[HSE03] ordered In0.75Al0.25P0.5As0.5 (space group C2): theoretical largest Eg near the Fermi energy = 1.306 eV, theoretical E_LUMO − E_HOMO = 1.306 eV
[GW (G₀W₀@r2SCAN)] Ga2AlP2As (space group P3m1): theoretical largest Eg near the Fermi energy = 1.900 eV, theoretical E_LUMO − E_HOMO = 1.900 eV
[rMS-RPBEl] ordered Mg0.4Cd0.6S0.8Te0.2 (space group R3m), neutral Mg monovacancy (next to 1 S and 3 Te), 40 atoms per supercell (remark: doubtful): theoretical largest Eg near the Fermi energy = 0.960 eV
[HSE06] stannite-type Cu2ZnGeSe4, Na replacing Ge, 1 out of 4: theoretical largest Eg near the Fermi energy = 0.514 eV; vs expt.: undoped Cu2ZnGeSe4 (phase not stated): band gap 1.63 eV (direct)
[HISS+SOC] CsHO (space group Pnma): theoretical largest Eg near the Fermi energy = 6.267 eV, theoretical E_LUMO − E_HOMO = 6.267 eV
[HSE06] ordered SnGe1.5Si0.5N4 (space group R3m), neutral Sn monovacancy (6-fold site), 28 atoms per supercell: theoretical largest Eg near the Fermi energy = 0.389 eV, total spin moment ms of the cell = 4 Bohr magnetons, largest local spin magnetic moment μ_spin = 0.576 Bohr magnetons
[r2SCAN] Li2CoSnS4 (space group Pc), Na substituting for Li (site 2 of 2), 1 in 8: theoretical largest Eg near the Fermi energy = 1.468 eV, theoretical E_LUMO − E_HOMO = 1.468 eV; vs expt.: undoped Li2CoSnS4 (monoclinic, Pc): band gap 2.42 eV
[PBE0] orthorhombic MgSiN2, Ru replacing Si, 1 out of 8: theoretical largest Eg near the Fermi energy = 3.169 eV, theoretical E_LUMO − E_HOMO = 3.169 eV; vs expt.: undoped MgSiN2 (Pna21): band gap 5.6 eV (X-ray emission and absorption)
[DD-r2SCANH] CaGa2As2O7 (space group R32), neutral As monovacancy, 36 atoms per supercell: theoretical largest Eg near the Fermi energy = 2.561 eV, theoretical E_LUMO − E_HOMO = 1.994 eV, total spin moment ms of the cell = 3 Bohr magnetons, largest local spin magnetic moment μ_spin = 0.717 Bohr magnetons
[DD-r2SCANH] Cs2SnBr2Cl4 (space group I4/mmm), I replacing Br, 1 out of 8 (remark: doubtful): theoretical largest Eg near the Fermi energy = 4.548 eV
[DSH] orthorhombic Cu2ZnSiS4, Bi replacing Zn, 1 out of 4: theoretical largest Eg near the Fermi energy = 1.304 eV, theoretical E_LUMO − E_HOMO = 1.304 eV, total spin moment ms of the cell = 1 Bohr magnetons, largest local spin magnetic moment μ_spin = 0.303 Bohr magnetons; vs expt.: undoped Cu2ZnSiS4 (orthorhombic, wurtzite-derived, Pmn21): band gap 2.94 eV
[HSE06+D3(BJ)] ordered MgBr0.5I1.5 (space group Pm), neutral I monovacancy (site 3 of 3), 24 atoms per supercell: theoretical largest Eg near the Fermi energy = 2.498 eV, theoretical E_LUMO − E_HOMO = 1.114 eV, total spin moment ms of the cell = 1 Bohr magnetons, largest local spin magnetic moment μ_spin = 0.041 Bohr magnetons
[PBEsol] NiAs-type MgTe (space group P63/mmc), In substituting for Mg, 1 in 24: theoretical largest Eg near the Fermi energy = 0.324 eV, theoretical E_LUMO − E_HOMO = 0.000 eV; vs expt.: undoped MgTe (phase not stated): band gap 3.5 eV (approximate value)
[HSE06] ordered Cd0.5Hg0.5S0.5Se0.5 (space group P3m1): theoretical largest Eg near the Fermi energy = 0.492 eV, theoretical E_LUMO − E_HOMO = 0.492 eV
[HISS] α-PbO2-type SnO2 (space group Pbcn), Re substituting for Sn, 1 in 8 (remark: doubtful): theoretical largest Eg near the Fermi energy = 2.577 eV; vs expt.: SnO2 (Pbcn): band gap 3.74 eV (film, optical transmission)
[rev-vdW-DF2] ZrMo2O8 (space group P-3m1), As substituting for Mo, 25% As: theoretical largest Eg near the Fermi energy = 2.932 eV, theoretical E_LUMO − E_HOMO = 0.000 eV
[HISS+SOC] Ga5Al2Sb7 (space group Cm): theoretical largest Eg near the Fermi energy = 1.066 eV, theoretical E_LUMO − E_HOMO = 1.066 eV
[DSH] Ga2Te5 (space group I4/m): theoretical largest Eg near the Fermi energy = 1.674 eV, theoretical E_LUMO − E_HOMO = 1.674 eV; vs expt.: Ga2Te5 (I4/m): smallest direct gap 1.36 eV (film, optical absorption corrected for scattering)
[HSE06] SnGe7Se3Te5 (space group Pm), neutral Ge-on-Se antisite (site 1 of 3), 32-atom cell: theoretical largest Eg near the Fermi energy = 0.212 eV, theoretical E_LUMO − E_HOMO = 0.000 eV
[HISS] epsilon-InSe (space group P-6m2), Sc replacing In (site 1 of 2), 1 out of 16: theoretical largest Eg near the Fermi energy = 1.462 eV, theoretical E_LUMO − E_HOMO = 1.462 eV; vs expt.: undoped InSe (P-6m2): band gap 1.31 eV (4 K, near-band-edge photoluminescence peak)
[r2SCAN+rVV10] AgCo2GaF8 (space group Cmmm), Pb replacing Ag, 1 out of 4 (remark: not the ground state): theoretical largest Eg near the Fermi energy = 1.136 eV, theoretical E_LUMO − E_HOMO = 0.000 eV
[LDA] stannite Cu2ZnGeS4, Ag replacing Cu, 1 out of 8: theoretical largest Eg near the Fermi energy = 0.376 eV, theoretical E_LUMO − E_HOMO = 0.376 eV; vs expt.: undoped Cu2ZnGeS4 (stannite, I-42m): band gap 2.25 eV (300 K, direct)
[HSE06] Hg2OCl (space group C2/c): theoretical largest Eg near the Fermi energy = 2.748 eV, theoretical E_LUMO − E_HOMO = 2.748 eV
[HSE06] NaSr3TaO6 (space group R-3c): theoretical largest Eg near the Fermi energy = 5.469 eV, theoretical E_LUMO − E_HOMO = 5.469 eV
[LAK] Ra2MnF6 (space group P-3m1): theoretical largest Eg near the Fermi energy = 3.622 eV, theoretical E_LUMO − E_HOMO = 3.622 eV
[HSE06] NaCdSb (space group P4/nmm), neutral Cd vacancy, 24-atom cell: theoretical largest Eg near the Fermi energy = 0.748 eV, theoretical E_LUMO − E_HOMO = 0.000 eV
[DD-r2SCANH] Lu2MoO6 (space group I-42m), Sc replacing Lu, 1 out of 8: theoretical largest Eg near the Fermi energy = 6.037 eV, theoretical E_LUMO − E_HOMO = 6.037 eV
[r2SCAN] PbTi3O7 (space group P2_1/m), Ge replacing Pb, 1 out of 4: theoretical largest Eg near the Fermi energy = 1.810 eV, theoretical E_LUMO − E_HOMO = 1.810 eV
[HSE06] KNa2Ag3P2 (space group R-3m): theoretical largest Eg near the Fermi energy = 1.133 eV, theoretical E_LUMO − E_HOMO = 1.133 eV
[HSE06] Ge15Si (space group Cm): theoretical largest Eg near the Fermi energy = 0.648 eV, theoretical E_LUMO − E_HOMO = 0.648 eV
[HSE06] AgCuHgSnS4 (space group I-4): theoretical largest Eg near the Fermi energy = 0.746 eV, theoretical E_LUMO − E_HOMO = 0.746 eV
[HSE06+D3(BJ)] MgSn3Zn2O6 (space group Cm), neutral Mg on the Zn site (site 1 of 2), 24 atoms per supercell: theoretical largest Eg near the Fermi energy = 3.056 eV, theoretical E_LUMO − E_HOMO = 3.056 eV